{"formula": "B1 CaS", "case": "(001) plane strained biaxially by +1.6%", "xc": "MACE-MPA-0 (machine-learned potential)", "average volume per atom [Å³ per atom]": 24.0, "experimental value": "unstrained CaS (Fm-3m): volume 23.03 Å³/atom (diffraction)"}
{"formula": "PtNiAl3", "sg": "P3m1", "xc": "r2SCAN", "electrical resistivity at 300 K [uOhm cm]": 5.7}
{"formula": "TiMoSi", "sg": "P3m1", "xc": "r2SCAN", "ΔHf [eV/atom]": -0.05}
{"formula": "stannite Cu₂ZnGeSe₄", "sg": "I-42m", "xc": "LDA", "average volume per atom [Å³ per atom]": 20.7, "experimental value": "volume 21.73 Å³/atom (diffraction)"}
{"formula": "VWCN", "sg": "R3m", "xc": "RPBE", "average volume per atom [Å³ per atom]": 10.1}
{"formula": "rock salt SrO", "sg": "Fm-3m", "xc": "PBEsol", "calculated electronic band gap [eV]": 3.15, "experimental value": "band gap 5.7 eV"}
{"formula": "ScAlAs₂", "sg": "P3m1", "xc": "LDA", "ΔHf [eV/atom]": -0.62}
{"formula": "CaMg₂As₂", "sg": "P-3m1", "xc": "r²SCAN+D4", "average volume per atom [Å³ per atom]": 23.1, "experimental value": "volume 23.26 Å³/atom (diffraction)"}
{"formula": "CaMgO2", "sg": "P4/mmm", "xc": "PBE+D3", "mixing energy relative to CaO and MgO in the Fm-3m structure [meV atom⁻¹]": 151.5}
{"formula": "SrPd2P2", "sg": "I4/mmm", "xc": "PET-OMAD-S (machine-learned potential)", "modulus of rigidity (Hill average) [GPa]": 53.45, "E_Hill [GPa]": 138.5, "second-order elastic constant C11 [GPa]": 174.2, "second-order elastic constant C12 [GPa]": 67.88, "second-order elastic constant C13 [GPa]": 86.55, "second-order elastic constant C33 [GPa]": 191.0}
{"formula": "PbGeO₄", "sg": "I4₁md", "xc": "PET-OMAD-S (machine-learned potential)", "remark": "doubtful: the cell and its end members may not have kept one structure", "mixing energy relative to PbO₂ and GeO₂ in the P42/mnm structure [meV atom⁻¹]": 90.36}
{"formula": "PtCuAl₃", "sg": "P3m1", "xc": "PBEsol", "electronic DOS in a window of about ±0.2 eV centered on the Fermi energy [states/eV per atom]": 0.201, "modulus of rigidity (Hill average) [GPa]": 74.89, "E_Hill [GPa]": 189.7, "second-order elastic constant C11 [GPa]": 220.5, "second-order elastic constant C12 [GPa]": 92.64, "second-order elastic constant C13 [GPa]": 71.79}
{"formula": "wurtzite BN", "case": "(11-20) plane strained biaxially by -1.6%", "xc": "PBE", "harmonic mean of the directional hole effective masses [m_e]": 0.694}
{"formula": "MgAl2O4 spinel", "sg": "Fd-3m", "xc": "PBEsol", "calculated density [g/cm³]": 3.542, "average nearest-neighbor distance [Å]": 1.928, "lattice parameter a [Å]": 8.111, "mean distance between the magnesium site and the 4 closest atoms [Å]": 1.945, "experimental value": "density 3.578 g/cm³ (spinel, 298 K), a = 8.08 Å"}
{"formula": "NaN₃", "sg": "R-3m", "xc": "PET-MAD-S 1.6 (machine-learned potential)", "lowest zone-centre optic mode frequency (negative when imaginary) [1/cm]": 134.5}
{"formula": "HfNiSi", "sg": "F-43m", "xc": "r2SCAN", "remark": "without LO-TO splitting", "top zone-centre optical mode [1/cm]": 308}